{"formula": "montebrasite (LiAl(PO4)(OH))", "xc": "r2SCANh", "computed band gap [eV]": 7.77}
{"formula": "RbInS2", "sg": "C2/c, monoclinic", "xc": "r2SCAN0", "computed band gap [eV]": 4.27}
{"formula": "rock-salt CsF", "sg": "Fm-3m", "case": "on the r2SCAN structure", "xc": "G0W0@PBE", "computed band gap [eV]": 8.82, "experiment": "band gap 9.9 eV (rocksalt)"}
{"formula": "perite (PbBiO2Cl)", "case": "r²SCAN-relaxed geometry", "xc": "HSE06 with spin-orbit coupling", "computed band gap [eV]": 2.90, "experiment": "optical gap 2.45 eV (at an unstated temperature, by diffuse reflectance, on a powder)"}
{"formula": "CsB3O5", "sg": "P2_12_12_1, orthorhombic", "case": "r²SCAN-relaxed geometry", "xc": "r2SCAN0", "computed band gap [eV]": 8.29, "experiment": "optical gap 7.42 eV (absorption edge)"}
{"formula": "Tl2BiP2S7", "sg": "C2/c, monoclinic", "xc": "B3LYP", "remark": "it relaxed far from the starting structure", "computed band gap [eV]": 3.42}
{"formula": "iridarsenite (IrAs2)", "sg": "P2_1/c, monoclinic", "case": "r²SCAN-relaxed geometry", "xc": "PBEsol with ACBN0's U's", "computed band gap [eV]": 0.78, "experiment": "optical gap 1.0 eV (arsenopyrite type, powder, 298 K, approximate value, diffuse reflectance)"}
{"formula": "Na3MoO4Cl", "sg": "P4/nmm, tetragonal", "case": "r²SCAN-relaxed geometry", "xc": "G0W0@PBE", "computed band gap [eV]": 7.36}
{"formula": "NaMgF3", "sg": "Pnma, orthorhombic", "xc": "B3LYP", "computed band gap [eV]": 9.41}
{"formula": "CaNb2O6", "sg": "Pbcn", "case": "on the r2SCAN structure", "xc": "G0W0@HSE06", "computed band gap [eV]": 6.21}
{"formula": "antifluorite Li2Te", "sg": "Fm-3m, cubic", "xc": "HSEsol", "computed band gap [eV]": 3.06}
{"formula": "hexagonal GeO2", "xc": "PBEsol", "computed band gap [eV]": 3.39, "experiment": "band gap 6.6 eV (hexagonal, quartz type)"}
{"formula": "CsInCl3", "sg": "I4/m, tetragonal", "xc": "HSE06+D3", "computed band gap [eV]": 2.69, "experiment": "optical gap 3.0 eV (charge-ordered distorted double perovskite, 300 K, optical absorbance)"}
{"formula": "cubic FeGe", "xc": "r2SCAN0", "computed band gap [eV]": 0.00, "experiment": "band gap 0 eV (a metal, no gap)"}
{"formula": "ZrI3", "sg": "Pmmn, orthorhombic", "xc": "optB88-vdW", "computed band gap [eV]": 0.00}
{"formula": "ZrSeS", "sg": "P3m1", "xc": "r2SCANh", "computed band gap [eV]": 1.51, "experiment": "ZrSeS (P-3m1): band gap 1.46 eV (single crystal, n-type, approximate)"}
{"formula": "2-MnP4", "xc": "r2SCANh", "computed band gap [eV]": 1.34, "experiment": "MnP4 (monoclinic 8-layer (8L), C2/c): band gap 0.28 eV (single crystal, thermal gap, twice the resistivity activation energy, resistivity vs temperature)"}
{"formula": "WCl6", "sg": "R-3", "xc": "HSEsol", "computed band gap [eV]": 2.74}
{"formula": "BaMgF4", "sg": "Cmc2_1, orthorhombic", "xc": "r²SCAN", "computed band gap [eV]": 8.02, "experiment": "optical gap 9.5 eV (absorption onset from transmission and excitation spectra)"}
{"formula": "alpha-ThSi2-type LaSi2", "case": "structure from HSE06 relaxation", "xc": "HSE06 with spin-orbit coupling", "computed band gap [eV]": 0.00, "experiment": "band gap 0 eV (tetragonal, a metal, no gap)"}
{"formula": "zinc-blende CdSe", "sg": "F-43m", "xc": "HSEsol", "computed band gap [eV]": 1.41, "experiment": "band gap 1.67 eV (zincblende)"}
{"formula": "spinel CdCr2S4", "sg": "Fd-3m, cubic", "xc": "PBE+U", "computed band gap [eV]": 0.99, "experiment": "optical gap 1.6 eV (spinel, 300 K, approximate)"}
{"formula": "Cu3SbSe4", "sg": "I-42m, tetragonal", "case": "r²SCAN-relaxed geometry", "xc": "PBEsol-1/2", "computed band gap [eV]": 0.00, "experiment": "band gap 0.3 eV"}
{"formula": "Li2SO4·H2O", "sg": "P2_1, monoclinic", "xc": "AM05", "computed band gap [eV]": 5.84}